Computed values

monoclinic V₉Mo₂ (110) [C2/m, No. 12], 7.9 Å film by PBEsol -> surface formation energy 3.05 J/m2
Ti5Ir6Zn [Immm], (001) surface, 6.2 Å film by r²SCAN -> surface formation energy 2.59 J/m2
orthorhombic Sb₂OS₂ (100) [Cmc2₁, No. 36], 3.9 Å film by WC -> surface formation energy 0.29 J/m2
tetragonal La₂Pd₄AgGa₃ [P4̄m2, No. 115] by r²SCAN (remark: doubtful: the k-mesh, or the interpolation on it, may be too coarse) -> electronic density of states near the Fermi level (within about 0.4 eV) 0.534 states/eV per atom
cubic Ca₃SiO [Pm3̄m, No. 221], arsenic at the silicon position, 1 in 7 by HSE06 -> computed widest gap in the density of states around E_F 0.535 eV, computed electronic gap between occupied and empty levels 0.000 eV; vs experiment: undoped Ca3SiO (Pnma): band gap = 0.87 eV (powder, diffuse reflectance)
monoclinic CoPt₄Ni₃Si₄ [Pm, No. 6], neutral hydrogen interstitial defect, 24-atom cell by r²SCAN -> maximum host-atom displacement 0.143 Å
Hf2NbGe [P4/mmm], neutral Ge-on-Hf antisite, 32-atom cell by AM05 -> electronic density of states near the Fermi level (within about 0.4 eV) 0.806 states/eV per atom
YInGa4N6 [Cm], C substituting for N (site 3 of 4), 5.56% C by PBEsol (remark: doubtful) -> net magnetic moment of the simulation cell (spin only) 0.999 μB, largest atomic spin magnetic moment 0.293 μB
monoclinic PdTeSe (010) [P2₁/m, No. 11], 11.7 Å film by PBEsol -> electron work function 4.87 eV
Ta8Nb3 [C2/m], (001) surface, 10.9 Å film by HSE06 -> computed band-gap energy 0.00 eV
orthorhombic TaIr₅ (100) [Cmmm, No. 65], 7.7 Å film by HSE06 -> computed band-gap energy 0.00 eV
rhombohedral PtAg₂Cu₃ (112̄0) [R3m, No. 160], 8.1 Å film by HISS -> electronic density of states near the Fermi level (within about 0.2 eV) 0.288 states/eV per atom
tetragonal Ca₃W₂N₆ (101) [I4/mmm, No. 139], 11.4 Å film by r²SCAN -> E_vac − E_VBM 4.06 eV
tetragonal Ti₂Co₂Al (100) [P4/mbm, No. 127], 10.1 Å film by r²SCAN -> electron work function 3.66 eV
NiBiF5 [C2/c], Cl substituting for F (site 1 of 3), 1 in 20 by MS1 (remark: not the ground state) -> net magnetic moment of the simulation cell (spin only) 8 μB, largest atomic spin magnetic moment 1.785 μB
tetragonal CoPtNi₃Al₃ [P4mm, No. 99] by PBEsol (remark: without LO-TO splitting) -> top zone-centre optical mode 382 1/cm
YCrO4F [C2/m], neutral Cr vacancy, 28-atom cell, from the pure elements by LDA (remark: doubtful: it includes the strain energy of another functional's geometry) -> E_form 10.22 eV
HfNi11P [C2/m], neutral Ni vacancy (next to 1 Hf, 12 Ni and 1 P), 26-atom cell, from the pure elements by PBEsol -> E_form 1.39 eV
tetragonal WCo₈ (001) [I4/mmm, No. 139], 7.0 Å film by PBEsol -> surface formation energy 3.16 J/m2
trigonal Ca₃PdIn₃Ge₂ [P31m, No. 157], neutral indium vacancy, 27-atom cell, from the pure elements by HSE06 (remark: doubtful: it includes the strain energy of another functional's geometry) -> E_form 1.58 eV
tetragonal ZrOS [P4/nmm, No. 129] by HSE06+D3 -> unit-cell parameter a 3.568 Å, c 6.326 Å, ρ 5.742 g/cm^3, average nearest-neighbour interatomic distance 2.358 Å, average distance from S to its 12 nearest neighbors 2.881 Å; vs experiment: ZrOS (phase not stated): density = 4.87 g/cm³
orthorhombic RbAgH₂Br₄ (010) [I222, No. 23], 12.1 Å film by r²SCAN -> E_vac − E_VBM 6.08 eV
rock-salt ScS [Fm-3m], Cu substituting for Sc, 1 in 16 by r2SCAN+SOC (remark: doubtful) -> substitution energy E_sub 2.67 eV
tetragonal Ba₂IrO₄ [I4/mmm, No. 139], rubidium at the barium position, 1 in 10 by vdW-DF2 (remark: doubtful: it includes the strain energy of another functional's geometry) -> substitution energy E_sub 2.93 eV